Computed values

## rock-salt HfC [Fm-3m]
LDA results
incompressibility: 262 GPa
experimental value: bulk modulus 242 GPa (B1 NaCl, 298 K)

## orthorhombic B3CsGeO7 [#33]
revPBE results
cell volume per atom: 15.6 A^3/atom
experimental value: volume 13.69 Å³/atom (293 K, diffraction)